First-principles data

Calculations on silver chromium disulfide [R3m, No. 160] with PET-OMat-S (machine-learned potential) yield an elastic stiffness c44 of 19.58 GPa, a Poisson's ratio (Voigt–Reuss–Hill average) of 0.331, a longitudinal wave velocity of the polycrystalline aggregate of 4.699 km/s, a polycrystalline transverse sound velocity of 2.360 km/s and a Debye temperature (elastic) of 297.9 K.

With PET-OMat-S (machine-learned potential), we obtain for MnZnSn2O6 [R3] a G_VRH of 44.11 GPa, an E_Hill of 119.3 GPa, an elastic stiffness c11 of 253.2 GPa, an elastic stiffness c12 of 122.6 GPa, an elastic stiffness c13 of 81.89 GPa and an elastic stiffness c33 of 170.8 GPa.

With AM05, we obtain for RuNiCu [Fmm2] (at 15 GPa) a DOS within ~0.2 eV of E_F of 1.305 states/eV per atom and a mean Fermi velocity ⟨v_F⟩ of 2.793 10⁵ m/s.

Calculations on alpha-Ti3C2Si (uniaxially strained by -0.5% along [1-100]) with PET-OMat-S (machine-learned potential) yield a strain energy per atom of 0.270 meV/atom and an applied uniaxial stress (σ > 0 for tension) of -1.450 GPa.

Calculations on Sn3Cu8Ni [I-4m2, No. 119] with PBE yield an atomic volume of 15 A^3/atom.

Calculations on AsGa2AlN4 [Pm, No. 6] with PET-MAD-S 1.6 (machine-learned potential) yield an incompressibility of 150 GPa.

Calculations on Heusler SnCo2Ti [Fm-3m, No. 225] with r²SCAN yield an atomic volume of 14 A^3/atom. Experiment gives it a volume of 13.91 Å³/atom (diffraction).

Calculations on a two-dimensional crystal of MoWTe4 (ε_biax = +0.8% in plane) with HSE06 yield a valence band maximum below the vacuum level of 5.1 eV.